crystal; symmetry; case; theory; remark; result; expt.
AgTaS3; Cmcm; P substituting for S (4-fold site), 5.56% P; DFT (PBE); doubtful; electronic density of states near the Fermi level (within about 0.4 eV) 0.147 states/eV per atom; -
SnPbS2(010) slab; Amm2, #38; 10.2 Å thick film; rVV10; -; IP 5.05 eV; -
MoWTe4; P-6m2, #187; neutral tellurium vacancy (next to 3 Mo), 24-atom host supercell, chemical potentials taken from the elemental phases; rev-vdW-DF2; -; ΔE_f 2.89 eV; -
HfTaSe3Te; Pm; neutral Te-on-Se antisite (site 4 of 6), 24-atom cell, from the pure elements; r2SCAN+D3(BJ); -; ΔE_f 0.92 eV; -
CuPt-ordered In2AsSb; R3m; (11-20) surface, 8.9 Å film; PBEsol+D3(BJ); -; calculated E_g^dir 0.713 eV; InAs0.50Sb0.50 (alloy, zinc blende, F-43m): band gap = 0.11 eV (film, 5 K, magneto-infrared transmission)
ReMo2TaS8; Pmm2, #25; neutral tantalum antisite on the molybdenum site (site 2 of 2), 24-atom host supercell, chemical potentials taken from the elemental phases; vdW-DF2; doubtful: it includes the strain energy of another functional's geometry; ΔE_f -0.28 eV; -
Pt3Sc; -; film, in (111) orientation,, ~9 Å thick; DFT (PBEsol); -; calculated VBM–CBM gap 0.00 eV; -
MnSe(001) slab; Fm-3m, #225; 13.1 Å thick film; DFT (PBE); "not the ground state; doubtful: it includes the strain energy of another functional's geometry"; surface energy γ 0.24 J m-2; -
AlSc2N3(001) slab; Immm, #71; 18.5 Å thick film; DFT (PBE); -; surface energy γ 2.56 J m-2; -
TaScO4(100) slab; I-4m2, #119; 3.9 Å thick film; DFT (PBEsol); -; IP 7.36 eV; -
NbTa2Si6(001) slab; C222, #21; 13.1 Å thick film; PET-OMAD-S (machine-learned potential); -; surface energy γ 2.29 J m-2; -
WNbTa2O6; Cm, #8; -; DFT (PBE); -; electronic density of states near the Fermi level (within about 0.4 eV) 0.278 states/eV per atom; -